Calculated properties

Task: estimate the DFT-HSE06 result for ordered Mg₀.₂₅Hg₀.₂₅Zn₀.₅Se (P4̄m2, No. 115).
Answer: volume 25.4 Å3/atom

Task: estimate the MS-PBEl result for Nb₂TiMo (F4̄3m, No. 216).
Answer: calculated bandgap energy 0.00 eV

Task: estimate the LAK result for RuCuZn (P4/nmm, No. 129) (in the RuCuAl lattice).
Answer: DOS within ~0.2 eV of EF 0.256 states/eV per atom

Task: estimate the DFT-r2SCAN result for Cu₂NiCo (P4/mmm, No. 123) (remark: doubtful: the cell and its end members may not have kept one structure).
Answer: E_mix (ref. Ni₃Co and Cu₃Co, both Pm3̄m) 48.23 meV/atom

Q: What does SevenNet-l3i5 (machine-learned potential) give for ScIrCo₄ (F4̄3m, No. 216)?
A: The vL (polycrystal) is 5.101 km s⁻¹, the polycrystalline shear wave velocity is 2.673 km s⁻¹ and the elastic Debye temperature θD is 378.4 K.

Task: estimate the DFT-HSE06 result for ordered Al₀.₂₅In₀.₇₅Sb₀.₂₅As₀.₇₅ (Pm, No. 6).
Answer: me* 0.05 m_e

Task: estimate the PET-OMat-S (machine-learned potential) result for Ca2ZrFeO6 (Fm-3m) (remark: without LO-TO splitting).
Answer: highest-frequency Γ mode without LO–TO splitting 762 cm-1

In the lab, Ti3Cu4 (I4/mmm) shows a volume of 13.86 Å³/atom (diffraction).
Q: What does DFT-HSE06 give for Ti₃Cu₄ (I4/mmm, No. 139)?
A: The volume is 13.9 Å3/atom.